Comparing methods with experiment: Young's modulus

SmPO4 (P21/c). Calculations give 168 GPa with r²SCAN. In the lab it is 160 GPa (polycrystal).

half-Heusler TiCoSb. Calculations give 226 GPa with PBE0, 219 GPa with LDA, 193 GPa with GGA-PBE, 187 GPa with revPBE, 223 GPa with HSE, 184 GPa with RPBE, 215 GPa with LAK and 215 GPa with r²SCAN. Experiment gives 196 GPa (half-Heusler, polycrystal, PEM).

Ca5(PO4)3F (P63/m). Calculations give 116 GPa with r²SCAN, 109 GPa with PBE0, 109 GPa with HSE, 90.2 GPa with RPBE, 92 GPa with revPBE, 97.8 GPa with GGA-PBE, 112 GPa with revTPSS and 114 GPa with MS2. In the lab it is 120 GPa (fluorapatite, mineral, ultrasonic).

μ-Ta6Fe7. Calculations give 261 GPa with r²SCAN. Experiment gives 269 GPa (nanoindentation).

NbSe3 (P21/m). Calculations give 54.9 GPa with GGA-PBEsol, 68.7 GPa with LDA, 58.8 GPa with rVV10, 27.7 GPa with GGA-PBE, 42.8 GPa with vdW-DF2, 64.7 GPa with rev-vdW-DF2, 29.6 GPa with AM05 and 49.4 GPa with r²SCAN. In the lab it is 250 GPa (298 K, along chain axis, vibrating reed).

α-Co (P63/mmc). Calculations give 224 GPa with BLYP, 90.91 GPa with CHGNet 0.3.0 (machine-learned potential), 231.8 GPa with PET-OMat-S (machine-learned potential), 311.4 GPa with GGA-PBEsol, 340.6 GPa with LDA, 212.7 GPa with r²SCAN, 270 GPa with GGA-PBE and 247 GPa with RPBE. In the lab it is 207 GPa (298 K), 209 GPa (hexagonal), 210 GPa (298 K) and 206.8 GPa (hcp).

La2Zr2O7 (Fd-3m). Calculations give 236 GPa with LDA, 235 GPa with PBE0, 225 GPa with MS2, 222 GPa with vdW-DF-cx, 212 GPa with GGA-PBE, 228 GPa with r²SCAN, 224 GPa with GGA-PBEsol and 234 GPa with HSE. Measurements give 239 GPa (powder).

Sc3AlN (Pm-3m). Calculations give 191 GPa with MACE-MPA-0 (machine-learned potential), 228.7 GPa with LDA, 205.9 GPa with PET-OMat-S (machine-learned potential), 204.4 GPa with GGA-PBE, 199.4 GPa with PET-OMAD-S (machine-learned potential), 222 GPa with r²SCAN, 225 GPa with r²SCAN+rVV10 and 218.2 GPa with GGA-PBEsol. In the lab it is 249 GPa (cubic).

BaY2O4 (Pnma). Calculations give 166 GPa with r²SCAN+rVV10 and 163 GPa with r²SCAN. Measurements give 108 GPa (orthorhombic).

dhcp Nd (P63/mmc). Calculations give 45 GPa with r²SCAN. Experiment gives 37.9 GPa (low reliability) and 42.3 GPa (dhcp).

rock-salt UN. Calculations give 183.5 GPa with LDA, 192.1 GPa with MACE-MPA-0 (machine-learned potential) and 191.6 GPa with GGA-PBEsol. Measurements give 265 GPa, 261.84 GPa (293 K) and 260.4 GPa (NaCl type, polycrystal, 298 K, adiabatic, porosity fit at zero porosity).

LaF3 (P-3c1). Calculations give 117 GPa with r²SCAN. Measurements give 120 GPa.

Cu6Sn5 (C2/c). Calculations give 120 GPa with r²SCAN+D3, 91.7 GPa with GGA-PBE, 83.5 GPa with RPBE, 110 GPa with r²SCAN, 109 GPa with HSE, 110 GPa with GGA-PBEsol, 121 GPa with LDA and 129 GPa with PBE0. Experiment gives 112.3 GPa (nanoindentation), 130 GPa (nanoindentation) and 94.4 GPa (ultrasonic pulse-echo).

D022 TiAl3. Calculations give 216.7 GPa with GGA-PBEsol, 231 GPa with r²SCAN+rVV10, 205.3 GPa with GGA-PBE, 201.8 GPa with PET-MAD-S 1.6 (machine-learned potential), 228 GPa with r²SCAN, 228.8 GPa with LDA, 224.7 GPa with HSE and 191.6 GPa with PET-OMat-S (machine-learned potential). Measurements give 215 GPa, 215.7 GPa (D0_22) and 220 GPa (nanoindentation).

rock-salt RbF. Calculations give 35.5 GPa with HSE, 33.89 GPa with GGA-PBE, 35.6 GPa with PBE0, 38 GPa with optB86b-vdW, 37.3 GPa with r²SCANh, 37.8 GPa with r²SCAN0, 43.5 GPa with LDA and 37.2 GPa with GGA-PBEsol. Experiment gives 33.35 GPa (NaCl structure, polycrystal, 298 K, Voigt-Reuss-Hill average of single-crystal constants, from single-crystal elastic constants).

Fe2AlB2 (Cmmm). Calculations give 383 GPa with r²SCAN and 328 GPa with GGA-PBEsol. Experiment gives 264.5 GPa (298 K, mechanical resonance).